Ti₂NbGaH (P4/mmm, #123) by GGA-PBEsol → volume per atom 13.2 Å^3/atom
RaTe (Fm3̄m, #225) by r²SCAN → volume per atom 47.9 Å^3/atom
Li₂SrZr₂N₄ (R3̄m, #166) by HSE → volume per atom 11.9 Å^3/atom
LaNiSi (I4₁md, #109) by r²SCAN → volume per atom 20.4 Å^3/atom
GeSi2P4 (I-42m) by r²SCAN → volume per atom 19.5 Å^3/atom
ScNb (Pm-3m) by r²SCAN → volume per atom 21.2 Å^3/atom
Ti₂NTe₂ (I4/mmm, #139) by r²SCAN+D4 → volume per atom 22.3 Å^3/atom
Sb₂Te (P3̄m1, #164) by r²SCAN+rVV10 → volume per atom 30.1 Å^3/atom
Zr₈N₉ (P3̄1m, #162) by r²SCAN → volume per atom 12.6 Å^3/atom
AlAsO₄ (I4̄, #82) by r²SCAN → volume per atom 16.3 Å^3/atom; vs observed: AlAsO4 (P3121): volume = 13.66 Å³/atom (diffraction)
Ir₃Ge₇ (Im3̄m, #229) by r²SCAN → volume per atom 16.5 Å^3/atom
Bi₃S₄Br (C2/m, #12) by r²SCAN → volume per atom 34.6 Å^3/atom
Nb₃V₂O₆ (P6₃/mcm, #193) by r²SCAN+U → volume per atom 11.1 Å^3/atom
Tl₅VO₅ (I4̄, #82) by r²SCAN+rVV10 → volume per atom 21.3 Å^3/atom
SrCdSn₂O₆ (P1̄, #2) by HSE → volume per atom 13.8 Å^3/atom
Cs₂Ag₂Cu₂TaVTe₈ (P2, #3) by r²SCAN+rVV10 → volume per atom 36.3 Å^3/atom